Computed values

MACE-MPA-0 (machine-learned potential) predicts that cubic CoTiF6 (space group Fm-3m, #225) (-4.5% biaxial strain in the (001) plane) (remark: not the ground state) has a strain-induced change in total energy of 46.45 meV/atom and an average in-plane stress (σxx + σyy)/2 (tensile > 0) of -12.20 GPa. DFT (PBE) predicts that HfRh3 (space group Pm-3m) (at 8 GPa) has a DOS near EF (about ±0.2 eV) of 0.850 states/eV per atom and a mean Fermi velocity ⟨vF⟩ of 4.411 10⁵ m/s. PBE+U predicts that BiCrO3 (space group Pnma) has a V/N of 12.1 Å³ per atom. In experiments on BiCrO3 (C2/c), the volume is 11.77 Å³/atom (80 K, diffraction). DFT (PBE) gives cubic SiGe7 (space group P-43m, #215) (remark: without LO-TO splitting) a highest optical phonon frequency at Γ of 363 cm-1. DFT (PBE) gives orthorhombic Al3PAsSb (space group Imm2, #44) a longitudinal sound speed in the polycrystalline material of 5.732 km/s, an isotropic aggregate VS of 3.272 km/s and a θD from the mean sound velocity of 372.0 K. PBEsol+D3 gives trigonal Ga3AlAs4 (space group P3m1, #156) a computed bandgap energy of 0.66 eV. Experiment gives Ga0.75Al0.25As (alloy, F-43m) a band gap of 1.81 eV (film, 300 K, direct, reflectivity). HSE06+D3(BJ) gives rhombohedral tin carbide (space group R3m, #160) a computed bandgap energy of 1.50 eV. DFT (LDA) gives rhombohedral RuMoN2 (space group R-3m, #166) a V/N of 9.6 Å³ per atom. DFT (PBE) gives Sc2CoAl3 (space group P63/mmc) a net magnetization of 0.00 μ_B/atom. revPBE gives cubic CaZrO3 (space group Pm-3m) an electron effective mass m* of 0.54 mₑ. DFT (LDA) predicts that rhombohedral ScBiFe2O6 (space group R3, #146) has an E_form of -2.07 eV/atom. DFT (PBEsol) gives rhombohedral Hf3Zr2N5 (space group R-3m, #166) (-1.5% biaxial strain in the (0001) plane) an a of 3.144 Å, a unit cell dimension c of 39.70 Å, a theoretical density of 11.55 g cm⁻³, a ⟨dNN⟩ of 2.228 Å, a shortest bond length from Zr to its first coordination sphere of 2.279 Å and a longest Zr–X distance (X = first-shell neighbor) of 2.284 Å. PBE+D3(BJ) gives aluminum nitride (+0.8% biaxial strain in the (10-10) plane) a V/N of 10.5 Å³ per atom. When unstrained AlN (P63mc) is measured, the volume is 10.43 Å³/atom (diffraction). DFT (PBE) gives tetragonal Sr2TiNbO6 (space group P4/mmm, #123) an E_form of -2.99 eV/atom. DFT (r2SCAN) gives V8Co2O15F5 (space group Amm2) a largest on-site spin moment of 2.610 μB. DFT (PBEsol) gives sodium sulphate-V (+1.5% biaxial strain in the (001) plane) a V/N of 13.1 Å³ per atom. Measurements on unstrained Na2SO4 (Fddd) find a volume of 12.67 Å³/atom (diffraction). PBE+U predicts that orthorhombic Ag2NiFeF7 (space group Imma, #74) has a largest on-site spin moment of 4.420 μB. DFT (r2SCAN) predicts that K3VGe2O7 (space group P63/mmc) has a net magnetization of 0.15 μ_B/atom. r2SCAN+SOC gives gallium(III) nitride a computed bandgap energy of 2.33 eV. Measurements on it find a band gap of 3.5 eV (2H, 2 K, gap at Gamma). TASK predicts that tetragonal GaAl3N4 (space group P-4m2, #115) (-1.2% biaxial strain in the (110) plane) (remark: doubtful) has an orientationally averaged effective hole mass (harmonic average) of 0.738 mₑ. DFT (PBEsol) gives orthorhombic GdLaRu4Si4 (space group Cmmm, #65) an a of 5.905 Å, a length of lattice vector b of 9.681 Å, a unit cell dimension c of 5.903 Å, a theoretical density of 7.999 g cm⁻³, a ⟨dNN⟩ of 2.533 Å and a shortest bond length from Ru to its first coordination sphere of 2.365 Å. vdW-DF-cx predicts that trigonal LaIBr (space group P-3m1, #164) (P-3m1 order with 25% unlike pairs) has a computed bandgap energy of 0.00 eV. DFT (r2SCAN) gives Sn (space group Imma) (-4.5% biaxial strain in the (001) plane) (remark: doubtful) a strain-induced change in total energy of 44.90 meV/atom. DFT (PBEsol) gives trigonal GaAl5P6 (space group P3m1, #156) a computed direct band gap of 2.111 eV.